K5CoSeO2 [P4/mmm, No. 123] was studied in PBEsol, where its heat of formation equals -1.1 eV per atom.

Within vdW-DF-cx, VPt3 [P63/mmc] is found to have a heat of formation of -0.4 eV per atom. Experiment gives VPt3 (I4/mmm) a formation enthalpy of -110 kJ/mol (direct synthesis calorimetry at 1473 K).

Cd2GeSiN4 [I-42m, No. 121] was studied in LDA (remark: doubtful: it includes the strain energy of another functional's geometry), where its heat of formation equals -0.6 eV per atom.

Within PBEsol, MnZn3Pt12 [Im-3m] is found to have a heat of formation of -0.3 eV per atom.

intermetallic La2RhIn4Pb2 [I4/mmm, No. 139] was studied in rMS-RPBEl (remark: doubtful: it includes the strain energy of another functional's geometry), where its heat of formation equals -0.6 eV per atom.

Within RPA@r²SCAN, MgTa2B6 (magnesium tantalum boride) [P6/mmm, No. 191] is found to have a heat of formation of -0.6 eV per atom.

Within LDA, intermetallic CoPdSn2 [P-3m1, No. 164] (remark: doubtful: it includes the strain energy of another functional's geometry) is found to have a heat of formation of -0.3 eV per atom.

Within LDA, Hf3Pt2FeAl3 [P-62m] (remark: doubtful: it includes the strain energy of another functional's geometry) is found to have a heat of formation of -0.8 eV per atom.

Within HSE06, Ta5C3P2 [R-3m, No. 166] is found to have a heat of formation of -0.8 eV per atom.

Within PBEsol, Ge3ZnS4 [R-3m] is found to have a heat of formation of -0.3 eV per atom.

WN2 (tungsten nitride) [R-3m, No. 166] was studied in PET-OMat-S (machine-learned potential), where its heat of formation equals 0.2 eV per atom.

Within vdW-DF-cx, NaLa2TlTe4 [P2/m] (remark: doubtful: it includes the strain energy of another functional's geometry) is found to have a heat of formation of -1.3 eV per atom.

Within r2SCAN, TlSb2Se [P-1, No. 2] is found to have a heat of formation of -0.1 eV per atom.

Within LDA, Hg2Pb3S4Se [I-4m2] (remark: doubtful: it includes the strain energy of another functional's geometry) is found to have a heat of formation of -0.3 eV per atom.

Within PET-OMat-S+D3(BJ) (machine-learned potential), In2Ga3As3Sb2 [R3m] is found to have a heat of formation of -0.1 eV per atom.

Bi2PS [R-3m, No. 166] was studied in SCAN (remark: doubtful: it includes the strain energy of another functional's geometry), where its heat of formation equals 0.1 eV per atom.

intermetallic Ta2Ni7 [C2/m, No. 12] was studied in LAK (remark: doubtful: it includes the strain energy of another functional's geometry), where its heat of formation equals -0.2 eV per atom.

CaNiO2 (calcium nickel oxide) [P4/mmm, No. 123] was studied in PBEsol, where its heat of formation equals -1.9 eV per atom.

Ni7PdAl4 [Pm] was studied in HSE06, where its heat of formation equals -0.6 eV per atom.

Within r2SCAN, Pt2Cd2SeTe3 [I4/mmm, No. 139] is found to have a heat of formation of -0.2 eV per atom.

Hf4C3O [R-3m, No. 166] was studied in vdW-DF-C09 (remark: doubtful: it includes the strain energy of another functional's geometry), where its heat of formation equals -1.5 eV per atom.

Within rVV10, C6H4F4Br2As2 [P-1, No. 2] is found to have a heat of formation of -0.4 eV per atom.

Within SevenNet-l3i5 (machine-learned potential), HP-ErAgSn is found to have a heat of formation of -0.6 eV per atom.

HfB12 (hafnium boride) [Fm-3m, No. 225] was studied in LAK, where its heat of formation equals -0.2 eV per atom.